Computed values

1. K2InH5 [P4/mmm]: HSE06 calculated smallest direct gap 2.484 eV
2. Cd2Al2SiGeO8F2 [C2], uniaxial [010] strain of -0.8%: HSE06 calculated smallest direct gap 4.472 eV, energy relative to the unstrained cell 0.542 meV/atom, uniaxial stress, positive in tension -1.987 GPa
3. stillwellite-type SrBPO5 [P3221]: LDA calculated smallest direct gap 5.426 eV
4. ZnHfN2 [I41/amd]: HSE06 calculated smallest direct gap 2.890 eV, median energy of the optical transitions 6.597 eV
5. BP [P63/mmc], +0.75% (0001) biaxial strain: B1WC calculated smallest direct gap 1.490 eV [expt.: BP (F-43m): smallest direct gap 4.25 eV (film, photo- and electroreflectance)]
6. Ca6HfS8 [Fm-3m], -1.5% uniaxial strain along [111]: SOGGA11-X calculated smallest direct gap 5.037 eV
7. C6H14N4O6 [P21/c], biaxially strained by +4.5% in the (100) plane, cell otherwise fixed: r2SCAN+D4 calculated smallest direct gap 3.628 eV
8. C5FeO5 [C2/c], at 1 GPa: HSE06+D3 calculated smallest direct gap 4.862 eV
9. Cu2SiSe3 [Cmc21]: PBEsol calculated smallest direct gap 0.585 eV
10. C8H10N2O3 [Cc]: HSE06+D3(BJ) calculated smallest direct gap 3.663 eV
11. Ga6TeSe2S3 [P3m1], +1.5% strain along [1-100], no Poisson relaxation: HSE06+D3 calculated smallest direct gap 0.779 eV, energy relative to the unstrained cell 1.749 meV/atom, uniaxial stress, positive in tension 1.486 GPa
12. C4Cl3CoO4Ge [R3], pressurized to 1 GPa: optB88-vdW calculated smallest direct gap 2.808 eV
13. BaPbCu2Se2F2 [P4mm]: HSE06 calculated smallest direct gap 2.175 eV, median energy of the optical transitions 5.339 eV
14. C5H5NO3 [Pnma], pressurized to 1 GPa: Hartree-Fock calculated smallest direct gap 11.65 eV
15. AsOF [Cc]: LDA calculated smallest direct gap 4.153 eV
16. half-Heusler TiPtGe [F-43m]: SCAN+rVV10 calculated smallest direct gap 2.057 eV
17. InGaTeS5 [P1]: r2SCAN calculated smallest direct gap 2.129 eV
18. K3SeO4F [I4/mcm], applied [100]–[001] shear of +1.5%: PBEsol calculated smallest direct gap 4.201 eV
19. GeC [R3m]: LDA calculated smallest direct gap 3.292 eV
20. Cd2Sn3S3Se2 [R-3m]: r2SCAN calculated smallest direct gap 0.414 eV
21. moganite (SiO2), biaxially strained by +1.6% in the (010) plane, cell otherwise fixed: HSE06 calculated smallest direct gap 7.852 eV [expt.: unstrained SiO2 (P42/mnm): optical gap 8.75 eV (single crystal, 290 K, optical absorption threshold)]
22. Ta3NbO10 [Cm], pressurized to 8 GPa: evGW0@r2SCAN (remark: doubtful: the cell's symmetry or starting geometry may have kept it from a lower structure) calculated smallest direct gap 4.339 eV
23. BaSrSn2Br12 [R-3m]: HSE06 calculated smallest direct gap 2.370 eV
24. Cd3Mg3SSe5 [P3m1]: evGW@r2SCAN calculated smallest direct gap 2.755 eV